[DFT (PBEsol)] Fe2MnNi2 (space group I4mm) (remark: doubtful): volume = 10.6 Å³ per atom
[PBE+D3(BJ)] NaZn2Ge2 (space group I4/mmm), +2% uniaxial strain along [001]: volume = 19.2 Å³ per atom
[MACE-MPA-0 (machine-learned potential)] LaFe4P12 (space group Im-3), +1% biaxial strain in the (001) plane: volume = 14.3 Å³ per atom [measured: unstrained LaFe4P12 (Im-3): volume 14.13 Å³/atom (diffraction)]
[PET-OMat-S (machine-learned potential)] TiCoCuAl (space group P4mm, tetragonal): volume = 13.1 Å³ per atom
[PET-OMat-S (machine-learned potential)] ordered InAs₀.₇₅P₀.₂₅ (space group P4̄3m, cubic), biaxially strained by +0.8% in the (001) plane: volume = 29.1 Å³ per atom
[PET-OMAD-S (machine-learned potential)] Ti₄CdAlC₂ (space group P6̄m2, hexagonal), biaxially strained by -0.8% in the (101̄0) plane: volume = 13.9 Å³ per atom
[SevenNet-l3i5 (machine-learned potential)] Ba₂ScTaO₆ (space group P4/mmm, tetragonal): volume = 14.5 Å³ per atom
[PET-OMat-S (machine-learned potential)] ordered Ga₀.₅Al₀.₅P (space group P3m1, trigonal), pressure: 0.5 GPa: volume = 20.8 Å³ per atom
[PBE+D3(BJ)] GeSiCSn (space group P3m1, trigonal), uniaxially strained by +1.2% along [0001]: volume = 18.8 Å³ per atom
[WC] InAlN2 (space group P3m1), -0.8% biaxial strain in the (0001) plane: volume = 12.9 Å³ per atom
[PBE+U] Ba₅V₃Mn₂O₁₅ (space group P3̄m1, trigonal): volume = 13.6 Å³ per atom
[PET-OMAD-S (machine-learned potential)] Cs2Sn2Cl3I3 (space group P-4m2): volume = 40.0 Å³ per atom